{"compound": "zinc-blende SiGe", "space_group": "F-43m", "system": "+2.4% biaxial strain in the (111) plane", "method": "DFT-PBEsol", "lowest optical phonon frequency at Γ (imaginary shown as negative) [1/cm]": 386.6, "direction-averaged lattice contribution to the thermal conductivity at 300 K [W m-1 K-1]": 93.66, "lattice thermal conductivity perpendicular to the c axis at 300 K [W m-1 K-1]": 92.92, "lattice thermal conductivity κ_L along c at 300 K [W m-1 K-1]": 95.15, "mean κ_lat of the monoisotopic crystal at T = 300 K [W m-1 K-1]": 133.2}
{"compound": "rock-salt GaN", "space_group": "Fm-3m", "method": "DFT (LDA)", "atomic volume [Å^3/atom]": 9.2, "measured": "GaN (P63mc): volume = 11.52 Å³/atom (diffraction)"}
{"compound": "Mg₃ZnO₄", "space_group": "Cmmm", "system": "P = 8 GPa", "method": "PET-MAD-S 1.6 (machine-learned potential)", "atomic volume [Å^3/atom]": 9.0}
{"compound": "HfTe2", "space_group": "P63mc", "system": "at 6 GPa", "method": "r²SCAN+D3(BJ)", "lowest optical phonon frequency at Γ (imaginary shown as negative) [1/cm]": 29.39}
{"compound": "MgMnCo₂", "space_group": "P4/mmm", "system": "(001) in-plane biaxial strain of -1.5%", "method": "DFT-PBEsol", "density of states within about 0.2 eV of the Fermi energy [states/eV per atom]": 0.740, "avg. Fermi velocity v_F [10⁵ m/s]": 2.149, "spin polarization around the Fermi energy [%]": 67.94, "maximum local spin moment [Bohr magnetons]": 1.928, "strain energy per atom [meV/atom]": 3.833, "mean in-plane stress σ_∥ (positive = tensile) [GPa]": -3.445}
{"compound": "In₄N₃Sb", "space_group": "P3m1", "method": "r²SCAN+D3(BJ)", "density of states within about 0.2 eV of the Fermi energy [states/eV per atom]": 0.188}
{"compound": "ScWB₂", "space_group": "Amm2", "method": "DFT-PBEsol", "B_0 [GPa]": 226}
{"compound": "Li2Ag2TiS4", "space_group": "I-42m", "method": "DFT-r2SCAN", "direction-averaged optical dielectric constant": 5.162, "static refractive index n(0) averaged over directions": 2.272}
{"compound": "Cs₂V₂Br₅Cl", "space_group": "Amm2", "method": "DFT-r2SCAN", "remark": "not the ground state; without LO-TO splitting", "highest-frequency Γ mode without LO–TO splitting [1/cm]": 287}
{"compound": "Pb₄Cd₂S₃Se₃", "space_group": "C2/m", "method": "DFT-r2SCAN", "formation energy per atom [eV per atom]": -0.67}
{"compound": "K₂Lu₄TaNbO₁₂", "space_group": "Cm", "method": "DFT-PBEsol", "static k value": 17.2}
{"compound": "CdZn₄O₅", "space_group": "R3m", "system": "(0001) in-plane biaxial strain of +2%", "method": "MACE-MPA-0 (machine-learned potential)", "atomic volume [Å^3/atom]": 13.6}
{"compound": "Ga₃AlN₃As", "space_group": "P3m1", "method": "DFT-HSE06", "atomic volume [Å^3/atom]": 13.6}
{"compound": "Zr2PdSb3", "space_group": "P-4m2", "system": "-1.5% biaxial strain in the (001) plane", "method": "DFT-r2SCAN", "lowest optical phonon frequency at Γ (imaginary shown as negative) [1/cm]": 65.19}
{"compound": "KAgSe", "space_group": "P6₃/mmc", "method": "DFT-PBEsol", "remark": "doubtful: the gap is so narrow that the bands may be crossed or inverted", "calculated minimum direct energy gap [eV]": 0.049}
{"compound": "CaMg₅P₄", "space_group": "P3̄m1", "system": "(0001) biaxial strain, ε_∥ = +2.4%, ε_⊥ = 0", "method": "PBEsol+D3", "strain energy per atom [meV/atom]": 11.98, "mean in-plane stress σ_∥ (positive = tensile) [GPa]": 3.702}
{"compound": "Ta₆GaSi", "space_group": "Pm3̄", "method": "DFT-PBEsol", "remark": "without LO-TO splitting", "highest-frequency Γ mode without LO–TO splitting [1/cm]": 244}
{"compound": "NbSbP₂O₁₀", "space_group": "P4mm", "method": "HISS+SOC", "calculated energy gap [eV]": 4.35}
{"compound": "GaNbO₄", "space_group": "F4̄3m", "method": "DFT-HSE06", "lowest optical phonon frequency at Γ (imaginary shown as negative) [1/cm]": 36.93}
{"compound": "Ti2TaAl3", "space_group": "Cmmm", "method": "DFT-HSE06", "lowest optical phonon frequency at Γ (imaginary shown as negative) [1/cm]": 191.5}
{"compound": "NaLiCdO₂", "space_group": "C2/m", "method": "HSEsol", "remark": "without LO-TO splitting", "highest-frequency Γ mode without LO–TO splitting [1/cm]": 572}
{"compound": "Sr₂GaAuN", "space_group": "P4/mmm", "method": "DFT-PBEsol", "atomic volume [Å^3/atom]": 21.9}
{"compound": "NaZnSeH", "space_group": "R-3m", "system": "-0.75% biaxial strain in the (11-20) plane", "method": "PET-OMAD-S (machine-learned potential)", "atomic volume [Å^3/atom]": 17.9}
{"compound": "TiAu₃", "space_group": "P4/mmm", "method": "EAM (force field)", "atomic volume [Å^3/atom]": 17.5}